First-principles data

TaSe2 in Fd-3m by r²SCAN, from the optical spectrum -> plasma energy of the free electrons 3.71 eV [experimental value: TaSe2 (P63/mmc): plasma energy = 0.746 eV (single crystal, along c, polarised reflectivity)]
boron nitride in No. 194 by r2SCAN -> density 2.21 g/cm³, energy above competing phases -1241 meV/atom, cohesive energy 6.87 eV/atom [experimental value: density = 2.25 g/cm³ (layered, graphite-like), cohesive energy = 6.6 eV per atom (hexagonal)]